DFT results

| compound | space group | theory | result | experiment |
|---|---|---|---|---|
| BiRhO3 | Pnma | r²SCAN | density 9.82 g/cm³; energy above competing phases 25 meV/atom; cohesive energy 4.32 eV/atom | - |
| Bi2Te2S | R3m | HSE06+D3 | calculated least direct gap 0.29 eV; density 7.83 g/cm³; energy above competing phases 34 meV/atom | Bi2Te2S (R-3m): band gap = 0.22 eV (polycrystal, from the Seebeck coefficient against temperature); Bi2Te2S (tetradymite, R-3m): density = 7.3 g/cm³ (natural mineral) |
| KZnAs | P6_3/mmc | an independent-particle absorption spectrum (r2SCAN+rVV10, shifted to HSE06's gap) | birefringence at 589 nm 0.978; refractive index at 589 nm 3.06; calculated height of the onset of absorption above the band gap 0.02 eV | - |
| Li2AlO2F | P-3m1 | HSE06 | calculated band gap 8.7 eV | - |
| Zr3Nb2Ga3B | P63/mcm | a learned potential, quasi-harmonic to first order, on a structure that the potential relaxed and DFT didn't | thermal expansion along c at 300 K by a learned potential 5.0 10⁻⁶/K | - |
| TiRh2As | Fm-3m | GGA-PBEsol | density 9.52 g/cm³; states at Fermi level 1.30 per eV per atom | - |
| Ni2MnO4 | Cmmm | HSE06 | magnetic moment 0.4 μB per atom | - |
| Zr3C2 | C2/m | r²SCAN | magnetic moment 0.0 μB per atom | - |
| La4H9 | I4/mmm | r2SCAN+rVV10 | formation energy -0.7 eV per atom | - |
| wurtzite manganese(II) oxide | P6_3mc | HSE06 | calculated least direct gap 1.99 eV | - |
| ytterbium(II) fluoride (YbF2) | P-62m | the free ion's multiplets | free f ion's effective moment at 300 K 0.00 μB | - |
| W4TcSiB2 | I4/mcm | r²SCAN | volume 12 Å³ per atom | - |